First-principles data

formula, space group, case, theory, remark, result, measured
Sc7GaN8, No. 25, -, SevenNet-0 (machine-learned potential), -, bulk elastic modulus 145 GPa, -
TaNbP4, Cm, +2.4% uniaxial strain along [100], PET-MAD-S 1.6 (machine-learned potential), -, volume per atom 16 Å3/atom, -
MgCaLi2P2O8, No. 147, -, revPBE+D3(BJ), doubtful, m_h* (harmonic average over directions) 6.327 mₑ, -
Ni2Mn2N, No. 65, at 12 GPa, GGA-PBE, -, volume per atom 10 Å3/atom, -
GaInN2, No. 115, +1% biaxial strain in the (001) plane, GGA-PBEsol, -, calculated energy gap 0.3 eV, "In0.5Ga0.5N (alloy, wurtzite, P63mc): band gap = 1.75 eV (film, 295 K, optical absorption)"
copper thiochromite, No. 12, -, GGA-PBE, not the ground state, net spin moment 0.4 Bohr magnetons per atom, "CuCr2S4 (spinel, Fd-3m): saturation moment per atom = 0.654 μB (4 K)"
AlInSe3, No. 194, at 6 GPa, WC, -, calculated energy gap 0.0 eV, -
B20 RuGe, No. 198, at 8 GPa, SCAN, -, volume per atom 14 Å3/atom, -
SnHf3S8, No. 121, -, SevenNet-l3i5 (machine-learned potential), -, formation enthalpy -1.1 eV/atom, -
Sn3Si7, No. 160, -3% biaxial strain in the (0001) plane, GGA-PBE, doubtful, DOS near E_F (about ±0.2 eV) 0.096 states/eV per atom, -
SnGeS2Se2, Pm, -, DFT-LDA, without LO-TO splitting, highest-frequency Γ mode without LO–TO splitting 333 1/cm, -
NiPt2Fe, No. 123, +0.75% shear strain between [100] and [001], DFT-LDA, -, calculated energy gap 0.0 eV, -